Computed values

DFT (r2SCAN) gives Pt$_{8}$Mo in I4/mmm, #139 a wavenumber of the lowest-lying optical phonon at the Brillouin zone centre (negative if imaginary) of 80.84 cm-1.
DFT (r2SCAN) gives Pb5SnTe6 in C2/m (+0.75% biaxial strain in the (100) plane) a wavenumber of the lowest-lying optical phonon at the Brillouin zone centre (negative if imaginary) of -28.78 cm-1.
PET-OMAD-S (machine-learned potential) gives Sn$_{2}$Pb$_{3}$SeTe$_{4}$ in R3m, #160 a wavenumber of the lowest-lying optical phonon at the Brillouin zone centre (negative if imaginary) of 33.40 cm-1.
HISS predicts that In$_{4}$PN$_{2}$Sb in Pm, #6 has a wavenumber of the lowest-lying optical phonon at the Brillouin zone centre (negative if imaginary) of 48.57 cm-1.
PET-OMAD-S (machine-learned potential) predicts that Cd$_{3}$PbSe$_{4}$ in Cm, #8 has a wavenumber of the lowest-lying optical phonon at the Brillouin zone centre (negative if imaginary) of 28.27 cm-1.
DFT (r2SCAN) gives V$_{2}$Mg$_{2}$O$_{7}$ in C2/m, #12 a wavenumber of the lowest-lying optical phonon at the Brillouin zone centre (negative if imaginary) of 74.57 cm-1.
rev-vdW-DF2 gives 3R-MoSe$_{2}$ a wavenumber of the lowest-lying optical phonon at the Brillouin zone centre (negative if imaginary) of 165.0 cm-1, an average lattice thermal conductivity at 300 K of 29.20 W m⁻¹ K⁻¹, a κ$_{L}$ perpendicular to c at 300 K of 42.33 W m⁻¹ K⁻¹, a lattice contribution to the c-axis thermal conductivity at 300 K of 2.924 W m⁻¹ K⁻¹ and an average lattice thermal conductivity of the isotopically pure crystal at 300 K of 31.81 W m⁻¹ K⁻¹. In the lab, MoSe2 (P63/mmc) shows a thermal conductivity of 2.5 W/(m K) (along c, 295 K, time-domain thermoreflectance) and a thermal conductivity of 35 W/(m K) (in the basal plane, 295 K, time-domain thermoreflectance).
DFT-PBEsol gives IrBaSiO$_{6}$ in P312, #149 (remark: doubtful) a wavenumber of the lowest-lying optical phonon at the Brillouin zone centre (negative if imaginary) of 85.05 cm-1.
DFT-PBEsol gives Ir$_{7}$NiTa$_{4}$ in C2/m, #12 (-1% isotropic strain within the (001) plane) a wavenumber of the lowest-lying optical phonon at the Brillouin zone centre (negative if imaginary) of 61.87 cm-1.
hybrid DFT (HSE06) predicts that AlIrO$_{4}$ in I4$_{1}$md, #109 has a wavenumber of the lowest-lying optical phonon at the Brillouin zone centre (negative if imaginary) of 192.8 cm-1.
rVV10 gives BI$_{3}$ in P6$_{3}$/m, #176 (at a pressure of 8 GPa) a wavenumber of the lowest-lying optical phonon at the Brillouin zone centre (negative if imaginary) of 54.58 cm-1.
DFT (LDA) predicts that AlIn$_{3}$SbAs$_{3}$ in Pmm2, #25 has a wavenumber of the lowest-lying optical phonon at the Brillouin zone centre (negative if imaginary) of 49.43 cm-1.
r2SCAN+D3(BJ) gives La$_{2}$RbCsO$_{4}$ in P-6m2, #187 (-1.5% isotropic strain within the (0001) plane) a wavenumber of the lowest-lying optical phonon at the Brillouin zone centre (negative if imaginary) of 37.69 cm-1, an average high-frequency dielectric constant of 3.727, a directionally averaged long-wavelength refractive index of 1.931 and a birefringence (n$_{e}$ − n$_{o}$) of -0.107.
DFT-PBEsol predicts that In$_{5}$N$_{4}$P in R3m, #160 (under uniaxial strain of -2.25% in the [0001] direction, other dimensions fixed) has a wavenumber of the lowest-lying optical phonon at the Brillouin zone centre (negative if imaginary) of 33.37 cm-1.
hybrid DFT (HSE06) gives ordered CuTe$_{0.5}$S$_{0.5}$ in Cmc2$_{1}$, #36 a wavenumber of the lowest-lying optical phonon at the Brillouin zone centre (negative if imaginary) of 33.58 cm-1.
hybrid DFT (HSE06) gives NiAs-type ScTe in P6$_{3}$/mmc, #194 (under uniaxial strain of +3% in the [11-20] direction, other dimensions fixed) a wavenumber of the lowest-lying optical phonon at the Brillouin zone centre (negative if imaginary) of 115.8 cm-1.
DFT-PBEsol predicts that full-Heusler AlFe$_{2}$Ta (+1.6% isotropic strain within the (110) plane) has a wavenumber of the lowest-lying optical phonon at the Brillouin zone centre (negative if imaginary) of 201.9 cm-1, an average lattice thermal conductivity at 300 K of 23.21 W m⁻¹ K⁻¹ and an average lattice thermal conductivity of the isotopically pure crystal at 300 K of 23.44 W m⁻¹ K⁻¹.
hybrid DFT (HSE06) gives IrTiGe in P-6m2, #187 (uniaxial [0001] strain of -0.75%) a wavenumber of the lowest-lying optical phonon at the Brillouin zone centre (negative if imaginary) of 115.3 cm-1.
PBEsol+SOC gives Rb$_{3}$ClBr$_{2}$ in P-3m1, #164 (using the Cs$_{3}$ClBr$_{2}$ cell parameters) a wavenumber of the lowest-lying optical phonon at the Brillouin zone centre (negative if imaginary) of 30.94 cm-1.
PET-OMat-S (machine-learned potential) gives VCsN$_{2}$ in Fd-3m, #227 a wavenumber of the lowest-lying optical phonon at the Brillouin zone centre (negative if imaginary) of 86.89 cm-1.
DFT-PBEsol gives rhombohedral Na₂CaSnBr₆ in R3, rhombohedral a wavenumber of the lowest-lying optical phonon at the Brillouin zone centre (negative if imaginary) of 44.47 cm-1, an average high-frequency dielectric constant of 3.765, a directionally averaged long-wavelength refractive index of 1.940 and a birefringence (n$_{e}$ − n$_{o}$) of 0.006.
DFT-PBEsol predicts that NiPtRhW in I-4m2, #119 has a wavenumber of the lowest-lying optical phonon at the Brillouin zone centre (negative if imaginary) of 134.7 cm-1, a 300 K lattice-scattering resistivity in the basal plane of 13.20 μΩ-cm, a phonon-induced electrical resistivity in the c direction at 300 K of 11.06 μΩ-cm, an electron-phonon mass enhancement parameter λ of 0.271 and an electron mean free path at 300 K of 8.868 nm.
DFT (r2SCAN) gives AlFe$_{2}$Zr$_{2}$ in Immm, #71 a wavenumber of the lowest-lying optical phonon at the Brillouin zone centre (negative if imaginary) of 134.3 cm-1.
GFN1-xTB (tight binding) gives fluorite-type NiSi$_{2}$ (+2.4% isotropic strain within the (111) plane) a wavenumber of the lowest-lying optical phonon at the Brillouin zone centre (negative if imaginary) of 150.4 cm-1.
EAM (force field) gives AlNi$_{7}$ in I4/mmm, #139 (+0.75% isotropic strain within the (100) plane) a wavenumber of the lowest-lying optical phonon at the Brillouin zone centre (negative if imaginary) of 155.2 cm-1.
DFT (r2SCAN) gives A15 V3Au in Pm-3n (-0.8% biaxial strain in the (110) plane) a wavenumber of the lowest-lying optical phonon at the Brillouin zone centre (negative if imaginary) of 82.99 cm-1.
BEEF-vdW gives AlCuRhTi in F-43m, #216 a wavenumber of the lowest-lying optical phonon at the Brillouin zone centre (negative if imaginary) of 117.2 cm-1.
DFT (LDA) gives InGeTe2 in R-3m (-0.5% uniaxial strain along [1-100]) a wavenumber of the lowest-lying optical phonon at the Brillouin zone centre (negative if imaginary) of 62.57 cm-1.
SevenNet-0 (machine-learned potential) predicts that In$_{2}$ZnTe$_{2}$Se$_{2}$ in C2, #5 has a wavenumber of the lowest-lying optical phonon at the Brillouin zone centre (negative if imaginary) of 50.26 cm-1.
PET-OMAD-S (machine-learned potential) predicts that Sc$_{2}$CSe in P6$_{3}$/mmc, #194 has a wavenumber of the lowest-lying optical phonon at the Brillouin zone centre (negative if imaginary) of 107.8 cm-1.
DFT (r2SCAN) gives GaAlSc$_{2}$N$_{4}$ in C2/m, #12 (+2.4% biaxial (001) strain at constant perpendicular cell length) a wavenumber of the lowest-lying optical phonon at the Brillouin zone centre (negative if imaginary) of 109.4 cm-1, an average high-frequency dielectric constant of 7.701 and a directionally averaged long-wavelength refractive index of 2.775.
DFT (r2SCAN) predicts that Sn$_{2}$Pb$_{3}$Se$_{5}$ in Immm, #71 has a wavenumber of the lowest-lying optical phonon at the Brillouin zone centre (negative if imaginary) of -56.49 cm-1.